Calculated properties

Task: estimate the DFT-r2SCAN result for Mg2TiO3 (P63/mmc).
Answer: enthalpy of formation -2.88 eV/atom

Task: estimate the DFT-r2SCAN result for the (10-1) surface of TiSnF6 (P1).
Answer: surface energy per unit area 0.23 J/m^2

Q: What does DFT-r2SCAN give for LaSmZr2O7 (Imma) (remark: 4f moments left out)?
A: The net spin moment is 0.00 μB/atom.

Q: What does r²SCAN+U give for Na₂PbNiO₄ (C2/c)?
A: The enthalpy of formation is -1.46 eV/atom.

Task: estimate the DFT-PBEsol result for KAu₂In₃ (P6/mmm).
Answer: average volume per atom 24.9 Å^3/atom

Task: estimate the r²SCAN, of the electrons alone, at long wavelengths result for Mg2SnGeN4 (Pmn21).
Answer: optical anisotropy Δn 0.154 and refractive index n 2.263

Q: What does HSE06, intrinsic part, bands filled at 300 K give for PtBiSb (P213)?
A: The HSE06 SHC is 120 ħ/e S/cm and the HSE06 intrinsic SHC for a spin current polarized along its flow direction is 29 ħ/e S/cm.

Task: estimate the DFT-HSE06 result for ZnGa₂GeP₄ (I-42m).
Answer: calculated minimum direct band gap 2.14 eV

Task: estimate the r²SCANh result for Bi₂Ti₂O₇ (bismuth pyrotitanate) (Cc).
Answer: low-frequency dielectric constant 60.2
When Bi2Ti2O7 (Fd-3m) is measured, the static permittivity is 104.

Q: What does DFT-HSE06 give for Tl₂ZnSiTe₄ (I-42m)?
A: The calculated E_g is 0.88 eV.

Q: What does a learned potential, at 300 K with vibrations, on a structure that the potential relaxed and DFT didn't give for Th2S3-type titanium(III) oxide?
A: The vibrationally corrected equilibrium volume at 300 K (machine learning interatomic potential) is 9.01 Å^3/atom.
In experiments on Ti2O3 (R-3c), the volume is 10.53 Å³/atom (diffraction).

Task: estimate the r²SCAN+DMFT at 600 K with a fixed double counting result for FeSn₂ (iron distannide) (I4/mcm) (double counting: fixed, bands: r2scan, kelvin: 600).
Answer: sensitivity of the electrical resistivity to a factor-of-ten decrease in the assumed scattering rate 14 % and electronic contribution to the thermal conductivity of the paramagnetic phase at 600 K (DMFT) 10.8 W/m-K